Task: estimate the GGA-PBEsol result for cubic PbVO3 (space group Pm-3m, cubic).
Answer: volume 11.4 Å³ per atom
When PbVO3 (P4mm) is measured, the volume is 13.53 Å³/atom (300 K, diffraction).

Task: estimate the r2SCAN+rVV10 result for Li2NbBiO6 (space group R3, rhombohedral).
Answer: volume 11.6 Å³ per atom